Computed values

DFT-PBEsol run on AgYSr2S4 in P2/m finished: m_e* = 0.46 m_0
PET-MAD-S 1.6 (machine-learned potential) run on ZnPt2Hf in P4/mmm finished: volume per atom = 16.0 Å³/atom
evGW0@r2SCAN run on fluorite-type SrCl2 in Fm-3m, -2.4% biaxial strain in the (111) plane finished: computed min. direct gap = 8.393 eV; vs measured: unstrained SrCl2 (Fm-3m): band gap = 7.5 eV
DFT-HSE06 run on Au3Ru in P-6m2 finished: DOS within ~0.2 eV of E_F = 0.411 states/eV per atom, spin polarization around the Fermi energy = -21.77 %, largest on-site spin moment = 1.981 Bohr magnetons
DFT-HSE06 run on La2Pd2SnAs in P-6m2, at 2 GPa (remark: without LO-TO splitting) finished: ω_max(Γ) = 218 cm⁻¹
PBEsol+DMFT run on TaMoN in P4/nmm finished: computed bandgap energy = 0.00 eV
DFT-r2SCAN run on ordered V3Al0.5Ga0.5 in Pm-3, constrained to the V6AlSn lattice finished: DOS within ~0.2 eV of E_F = 1.159 states/eV per atom, spin polarization around the Fermi energy = -41.60 %, largest on-site spin moment = 0.493 Bohr magnetons
DFT-PBEsol run on zinc-blende MgSe, 1.5 GPa finished: Poisson's ratio ν_H in the Hill approximation = 0.380, isotropic aggregate V_P = 4.652 km s⁻¹, transverse wave speed c_T in a polycrystalline solid = 2.048 km s⁻¹, Θ_D (elastic) = 234.2 K
SevenNet-0 (machine-learned potential) run on ZnAgHf in P-6m2 finished: lowest zone-center optical phonon frequency (negative if imaginary) = 60.05 cm⁻¹
DFT-PBEsol run on BaAu2 in P6/mmm (remark: doubtful) finished: DOS within ~0.2 eV of E_F = 0.370 states/eV per atom, Fermi-surface average of v_F = 5.912 10⁵ m/s
r2SCAN+rVV10 run on CdVBr4 in C2/m (remark: doubtful: it includes the strain energy of another functional's geometry) finished: E_f = -1.36 eV/atom
DFT-r2SCAN run on NiCuMoTi3 in I4/mmm, (110) plane strained biaxially by +1% finished: volume per atom = 14.6 Å³/atom
PET-MAD-S 1.6 (machine-learned potential) run on MgHg2SSe2 in P3m1 (remark: without LO-TO splitting) finished: ω_max(Γ) = 357 cm⁻¹
DFT-PBEsol run on Sn2O3 in P21/c finished: static dielectric constant = 20.6
optB88-vdW run on GaInK2S4 in I-4 (remark: without LO-TO splitting) finished: ω_max(Γ) = 346 cm⁻¹
revPBE0 run on Al4GaInP6 in P3m1, (0001) plane strained biaxially by -3% finished: computed bandgap energy = 2.08 eV
DFT-PBEsol run on ordered CdS0.25Se0.75 in R-3m finished: E_f = -0.49 eV/atom
evGW0@r2SCAN run on B2CS in I-42d finished: computed bandgap energy = 2.36 eV
r2SCAN+D3(BJ) run on ordered Cd0.25Zn0.75O in Amm2, constrained to the MgZn3O4 lattice finished: computed bandgap energy = 0.77 eV; vs measured: Cd0.25Zn0.75O (alloy, P63mc): band gap = 2.46 eV (film, near-band-edge luminescence)
GW (G0W0 from r2SCAN) run on RhSbSe in P213 finished: computed min. direct gap = 1.660 eV
DFT-r2SCAN run on ordered MgS0.8Te0.2 in I-4m2 (remark: without LO-TO splitting) finished: ω_max(Γ) = 390 cm⁻¹
DFT-r2SCAN run on PtV5 in Cmmm, constrained to the V5Ni lattice finished: DOS within ~0.2 eV of E_F = 0.758 states/eV per atom
DFT-HSE06 run on AgRh5 in P4/mmm, 4 GPa finished: lowest zone-center optical phonon frequency (negative if imaginary) = 83.87 cm⁻¹
PET-MAD-S 1.6 (machine-learned potential) run on PtCuRh4Sc2B2 in I4/mmm finished: E_f = -0.72 eV/atom